First-principles data

- LaYScAlO6 (R3), ε_[11-20] = -1%, uniaxial: DFT-PBEsol energy relative to the unstrained structure 0.916 meV per atom, uniaxial stress σ (positive in tension) -2.241 GPa
- Mg6SSe2Te3 (Pm): HSE06@PBE computed band gap 2.72 eV
- MoCo2NiSi5 (Cm): DFT-r2SCAN D(E) averaged from about 0.2 eV below to about 0.2 eV above EF 0.090 states/eV per atom
- Ta2TiVC3 (Cm): DFT-r2SCAN D(E) averaged from about 0.2 eV below to about 0.2 eV above EF 0.429 states/eV per atom
- thallous oxide (R-3m), ε_[11-20] = +0.75%, uniaxial: r2SCAN+D3(BJ) energy relative to the unstrained structure 0.127 meV per atom, uniaxial stress σ (positive in tension) 0.311 GPa
- Mg2Ga6N (Fm-3m): DFT-HSE06 (remark: doubtful) D(E) averaged from about 0.2 eV below to about 0.2 eV above EF 0.268 states/eV per atom
- SrLi2S2 (I41/amd): DFT-r2SCAN cell volume per atom 22.8 Å^3/atom
- HgZn4Te5 (R3m): DFT-PBEsol computed band gap 0.42 eV
- Pb6S5Se (C2/m), ε_[100] = +1.6%, uniaxial: DFT-PBEsol energy relative to the unstrained structure 1.279 meV per atom, uniaxial stress σ (positive in tension) 1.008 GPa
- SrCu2F6 (C2/m): DFT-PBEsol cell volume per atom 14.6 Å^3/atom
- BaYCu2Sn2 (P-3m1): PET-MAD-S 1.6 (machine-learned potential) lowest zone-center optical phonon frequency (negative if imaginary) 54.06 cm-1
- ZrCr6Ge6 (P6/mmm): DFT-PBEsol D(E) averaged from about 0.4 eV below to about 0.4 eV above EF 0.844 states/eV per atom
- As4S3Te3, 2D sheet, in-plane strain: -3%, biaxial: MACE-MPA-0 (machine-learned potential) energy relative to the unstrained structure 8.623 meV per atom, average in-plane stress (tensile positive) -1.184 N/m
- K2CdSiSe4 (I-42m): DFT-PBEsol static dielectric constant 7.8
- NbCo3 (I4/mmm): optPBE-vdW total magnetic moment per atom 0.43 μB/atom [measured: NbCo3 (C15, Fd-3m): saturation moment per atom 0.128 μB]
- BiAs2InSe2Te4 (Pm): sX-LDA computed direct band gap 0.372 eV
- PbZn3Te4 (I-42m): DFT-PBEsol (remark: doubtful) mean electronic dielectric constant ε∞ 10.04, static refractive index n(0) averaged over directions 3.168
- C6Al2Cl10N2S4 (P-1), ε_[001] = +1%, uniaxial: r2SCAN+D3(BJ) energy relative to the unstrained structure 0.079 meV per atom, uniaxial stress σ (positive in tension) 0.079 GPa
- LaSeF (P63/mmc), +2% biaxial strain in the (0001) plane: DFT-PBEsol unit cell dimension a 4.260 Å, cell length c 7.988 Å, theoretical density 6.267 g cm⁻³, average nearest-neighbour interatomic distance 2.696 Å, d_min(La–first shell) 2.459 Å, d_max from La to its first coordination shell 2.459 Å [measured: unstrained LaSeF (P63/mmc): a = 4.217, c = 8.188 Å]
- Fe9Al2Ge (P-3m1): DFT-HSE06 total magnetic moment per atom 2.07 μB/atom
- Rb2CaBr2I2 (I4/mmm), on the lattice of Rb2CaCl2I2: PET-MAD-S 1.6 (machine-learned potential) elastic stiffness constant C44 1.63 GPa, νH 0.356
- Sr2CaPBi (P4/mmm), under an applied pressure of 3 GPa: HSEsol computed band gap 0.40 eV
- Sc4AsSe3 (I4/mmm): DFT-r2SCAN elastic stiffness constant C33 181.9 GPa, elastic stiffness constant C44 36.16 GPa, νH 0.255, vL (polycrystal) 5.579 km/s, vt (polycrystal) 3.200 km/s, θD^el 387.1 K
- Ba2FePtO6 (Fm-3m), (110) in-plane biaxial strain of +1.6%: DFT-HSE06 computed band gap 0.00 eV
- Ti3Nb3Pb2 (R32): DFT-r2SCAN computed band gap 0.00 eV
- CoNiCu3 (Cm), [001]–[010] shear strain: +3.6%: DFT-r2SCAN D(E) averaged from about 0.4 eV below to about 0.4 eV above EF 0.567 states/eV per atom, spin polarization around the Fermi energy -49.26 %, maximum atom-resolved spin moment 1.966 μ_B
- Rb8AgAuBr6 (Immm): PET-OMAD-S (machine-learned potential) cell volume per atom 40.8 Å^3/atom
- Ag4CdHgSn2S4Se4 (P1), under an applied pressure of 2 GPa: DFT-PBEsol cell volume per atom 24.6 Å^3/atom
- MoPt2Se6 (C2/m): rev-vdW-DF2 cell volume per atom 22.5 Å^3/atom
- Ir2Co8Ni (C2/m): PET-OMat-S (machine-learned potential) cell volume per atom 11.6 Å^3/atom
- LaAlF6 (Fm-3m), ε_[110] = +2%, uniaxial: DD-RSH-CAM computed direct band gap 14.05 eV
- sulphur trioxide (P-421c), under an applied pressure of 4 GPa: HSE06+BSE binding energy Eb of the lowest-energy direct exciton 1.960 eV, photon energy of the first optically allowed exciton resonance 6.143 eV, refractive index n at 589 nm with electron-hole interaction 1.748